Q: What does DFT-HSE06 give for NiRu2 in P-3m1 (+2.4% isotropic strain within the (0001) plane)?
A: The average DOS within approximately ±0.2 eV of the Fermi level is 0.974 states/eV per atom and the average electron speed at the Fermi level is 4.896 10⁵ m/s.

Q: What does EV93 give for CdIn2SiO6 in R3 (+0.75% biaxial strain in the (0001) plane)?
A: The calculated minimum direct band gap is 1.983 eV.

Q: What does DFT-PBEsol give for orthorhombic perovskite yttrium indium oxide (1.5 GPa) (remark: without LO-TO splitting)?
A: The ω_max(Γ) is 620 cm-1.
Experimentally, YInO3 (P63cm) at ambient pressure has a highest zone-centre phonon of 611 cm⁻¹ (powder, 295 K, Raman).

Task: estimate the LDA (VWN) result for Lu6P3TeSe2 in C2/m.
Answer: average DOS within approximately ±0.4 eV of the Fermi level 0.320 states/eV per atom

Q: What does r2SCANh give for Ga2Fr2P2O in C2/m?
A: The calculated bandgap is 1.94 eV.

Q: What does optPBE-vdW give for hexagonal Laves phase WBe2?
A: The atomic volume is 10.6 A^3/atom.

Task: estimate the DFT-r2SCAN result for Ag3Sc2 in I4/mmm (5 GPa) (remark: without LO-TO splitting).
Answer: ω_max(Γ) 245 cm-1

Task: estimate the DFT-PBEsol result for HfPtAg2 in I4/mmm.
Answer: orientation-averaged ρλ product 17.93 10⁻¹⁶ Ω m², basal-plane resistivity scaling figure of merit (ρ_0λ) 13.38 10⁻¹⁶ Ω m², bulk resistivity × MFP, c direction 56.20 10⁻¹⁶ Ω m², ν_VRH 0.357, isotropic aggregate V_P 4.071 km/s and polycrystalline shear wave velocity 1.919 km/s